[PBE] orthorhombic RbNi4Sn6 (Fddd): a = 8.193 Å, unit-cell parameter b = 9.733 Å, unit-cell edge length c = 23.12 Å
[r²SCAN] rutile hafnium dioxide: a = 4.838 Å, unit-cell edge length c = 3.220 Å, density ρ = 9.273 g/cc, mean NN distance = 2.087 Å; vs measured: HfO2 (tetragonal, P42/nmc): density 10.1 g/cm³
[PBEsol] Pb6SSe3Te2 (Pm), -1.5% uniaxial strain along [001]: a = 7.617 Å, unit-cell parameter b = 4.393 Å, unit-cell edge length c = 10.55 Å, density ρ = 8.316 g/cc, mean NN distance = 3.045 Å, shortest Se–neighbor distance in the first coordination shell = 3.038 Å
[PBE] monoclinic MgZn5O6 (Cm): a = 17.06 Å, unit-cell parameter b = 3.294 Å, unit-cell edge length c = 5.281 Å, density ρ = 5.004 g/cc, mean NN distance = 1.997 Å, angle between the a and c axes of the conventional cell = 90.00 deg
[PBEsol] rhombohedral perovskite caesium germanium bromide: a = 7.739 Å, unit-cell edge length c = 9.555 Å, density ρ = 4.476 g/cc, mean NN distance = 2.873 Å, shortest Ge–neighbor distance in the first coordination shell = 2.623 Å, first-shell Ge bond distance (max.) = 2.869 Å; vs measured: a = 7.899, c = 9.998 Å (powder X-ray diffraction)
[PBE] trigonal TiVMoN3 (P3m1), under 6 GPa: a = 2.931 Å, unit-cell edge length c = 7.502 Å, density ρ = 7.042 g/cc, mean NN distance = 2.080 Å, shortest V–neighbor distance in the first coordination shell = 2.026 Å, first-shell V bond distance (max.) = 2.099 Å
[PBE] cubic Nb3VN4 (Pm-3m): a = 4.368 Å, density ρ = 7.687 g/cc, mean NN distance = 2.184 Å
[PBE] cubic ScPb2TaO6 (Fm-3m): a = 8.194 Å, density ρ = 8.890 g/cc, mean NN distance = 2.189 Å; vs measured: a = 8.136 Å (powder X-ray diffraction)
[PBE] anatase TiO2 (I41/amd), -1.2% biaxial strain in the (001) plane: a = 3.757 Å, unit-cell edge length c = 9.894 Å, density ρ = 3.798 g/cc, mean NN distance = 1.932 Å, shortest Ti–neighbor distance in the first coordination shell = 1.932 Å, first-shell Ti bond distance (max.) = 2.020 Å; vs measured: unstrained TiO2 (anatase, I41/amd): a = 3.776, c = 9.486 Å, density 3.84 g/cm³
[PBE] hexagonal Be3AlPBi2 (P-6m2), under 4 GPa: a = 3.742 Å, unit-cell edge length c = 10.94 Å, density ρ = 6.297 g/cc, mean NN distance = 2.348 Å, shortest P–neighbor distance in the first coordination shell = 2.072 Å, first-shell P bond distance (max.) = 2.160 Å
[PBE+D3(BJ)] rhombohedral MoTeSe (R3m), (0001) biaxial strain, ε = +1%: a = 3.422 Å, unit-cell edge length c = 19.46 Å, density ρ = 7.635 g/cc, mean NN distance = 2.600 Å, shortest Se–neighbor distance in the first coordination shell = 2.544 Å, first-shell Se bond distance (max.) = 2.544 Å
[PBE] Li2TaNbO6 (R-3): a = 5.210 Å, unit-cell edge length c = 13.85 Å, density ρ = 5.872 g/cc, mean NN distance = 1.999 Å
[PBEsol] triclinic Ge6STe5 (P1), (001) biaxial strain, ε = +0.5%: a = 4.213 Å, unit-cell parameter b = 7.169 Å, unit-cell edge length c = 10.78 Å, density ρ = 6.069 g/cc, mean NN distance = 2.709 Å, shortest Ge–neighbor distance in the first coordination shell = 2.505 Å
[PBEsol] monoclinic ordered Hf0.25Ti0.75Si (Pm), (001) biaxial strain, ε = -1%: a = 4.985 Å, unit-cell parameter b = 3.617 Å, unit-cell edge length c = 6.623 Å, density ρ = 6.040 g/cc, mean NN distance = 2.477 Å, shortest Ti–neighbor distance in the first coordination shell = 2.534 Å
[PBE] tetragonal ordered Hf0.5Zr0.5O2 (I41/a): a = 5.108 Å, unit-cell edge length c = 10.52 Å, density ρ = 8.074 g/cc, mean NN distance = 2.074 Å, shortest O–neighbor distance in the first coordination shell = 2.073 Å, first-shell O bond distance (max.) = 2.079 Å
[PBEsol] rhombohedral Y2Sc3N5 (R-3m): a = 3.275 Å, unit-cell edge length c = 40.09 Å, density ρ = 5.120 g/cc, mean NN distance = 2.298 Å, shortest N–neighbor distance in the first coordination shell = 2.277 Å, first-shell N bond distance (max.) = 2.372 Å
[LDA] FeCo2NiB4 (Pm): a = 3.870 Å, unit-cell parameter b = 3.029 Å, unit-cell edge length c = 5.056 Å, density ρ = 7.725 g/cc, mean NN distance = 1.932 Å, angle between the a and c axes of the conventional cell = 90.99 deg
[PBEsol] CuSi4 (Ccce): a = 5.415 Å, unit-cell parameter b = 9.719 Å, unit-cell edge length c = 5.419 Å, density ρ = 4.096 g/cc, mean NN distance = 2.418 Å
[PBEsol] TiSe (Pnma): a = 6.404 Å, unit-cell parameter b = 3.408 Å, unit-cell edge length c = 6.174 Å, density ρ = 6.251 g/cc, mean NN distance = 2.514 Å; vs measured: a = 6.462, b = 3.494, c = 6.222 Å (diffraction, on the paper's own axes)
[PBEsol] RuNiSi2 (P21), -2% uniaxial strain along [001]: a = 4.584 Å, unit-cell parameter b = 4.638 Å, unit-cell edge length c = 4.469 Å, density ρ = 7.548 g/cc, mean NN distance = 2.354 Å, shortest Ru–neighbor distance in the first coordination shell = 2.373 Å
[PBEsol] orthorhombic BaSrRu2O6 (Amm2), uniaxial strain ∥ [100]: +2.4%: a = 7.640 Å, unit-cell parameter b = 3.240 Å, unit-cell edge length c = 10.19 Å, density ρ = 6.890 g/cc, mean NN distance = 2.120 Å, shortest Sr–neighbor distance in the first coordination shell = 2.537 Å
[r²SCAN] rhombohedral AgCuNiSn (R3m): a = 4.361 Å, unit-cell edge length c = 22.11 Å, density ρ = 9.544 g/cc, mean NN distance = 2.576 Å, shortest Sn–neighbor distance in the first coordination shell = 2.528 Å, first-shell Sn bond distance (max.) = 3.215 Å
[PBE] rhombohedral InBP2 (R3m): a = 3.683 Å, unit-cell edge length c = 18.93 Å, density ρ = 4.204 g/cc, mean NN distance = 2.136 Å, shortest P–neighbor distance in the first coordination shell = 1.940 Å, first-shell P bond distance (max.) = 2.210 Å
[PBEsol] rhombohedral ScGa2AlO6 (R3): a = 5.042 Å, unit-cell edge length c = 13.41 Å, density ρ = 5.187 g/cc, mean NN distance = 1.924 Å, shortest Sc–neighbor distance in the first coordination shell = 2.026 Å, first-shell Sc bond distance (max.) = 2.186 Å
[PBE+D3(BJ)] hexagonal ordered InSe0.5S0.5 (P-6m2), under 0.5 GPa: a = 3.952 Å, unit-cell edge length c = 16.16 Å, density ρ = 5.174 g/cc, mean NN distance = 2.595 Å, shortest Se–neighbor distance in the first coordination shell = 2.639 Å, first-shell Se bond distance (max.) = 2.639 Å
[rev-vdW-DF2] monoclinic MoSn2S6 (C2/m), uniaxial strain ∥ [100]: -1%: a = 19.30 Å, unit-cell parameter b = 3.526 Å, unit-cell edge length c = 5.655 Å, density ρ = 4.538 g/cc, mean NN distance = 2.486 Å, shortest Sn–neighbor distance in the first coordination shell = 2.559 Å
[PBEsol] rhombohedral Ba2NdSbO6 (R-3), uniaxial strain ∥ [0001]: -2.4%: a = 6.097 Å, unit-cell edge length c = 14.34 Å, density ρ = 6.872 g/cc, mean NN distance = 2.187 Å, shortest Ba–neighbor distance in the first coordination shell = 2.780 Å, first-shell Ba bond distance (max.) = 3.325 Å
[PBEsol] SnGeSi6 (P-42m), at 3 GPa: a = 5.531 Å, unit-cell edge length c = 5.538 Å, density ρ = 3.527 g/cc, mean NN distance = 2.374 Å, shortest Si–neighbor distance in the first coordination shell = 2.350 Å, first-shell Si bond distance (max.) = 2.504 Å
[PBE] tetragonal ZrV2Cu4Si6 (I4/mmm): a = 3.592 Å, unit-cell edge length c = 27.18 Å
[PBE] monoclinic Ag4CuNiSn2 (Pm): a = 5.069 Å, unit-cell parameter b = 4.646 Å, unit-cell edge length c = 5.960 Å, density ρ = 9.359 g/cc, mean NN distance = 2.802 Å, angle between the a and c axes of the conventional cell = 90.05 deg
[r²SCAN] orthorhombic ordered Hf0.75Zr0.25O2 (Cmmm): a = 7.139 Å, unit-cell parameter b = 10.10 Å, unit-cell edge length c = 3.570 Å, density ρ = 9.742 g/cc, mean NN distance = 2.180 Å, shortest Hf–neighbor distance in the first coordination shell = 2.177 Å
[PBEsol] TaNbSb2O10 (Pm), +1.5% biaxial strain in the (100) plane: a = 3.827 Å, unit-cell parameter b = 3.885 Å, unit-cell edge length c = 13.23 Å, density ρ = 5.720 g/cc, mean NN distance = 1.936 Å, shortest O–neighbor distance in the first coordination shell = 1.862 Å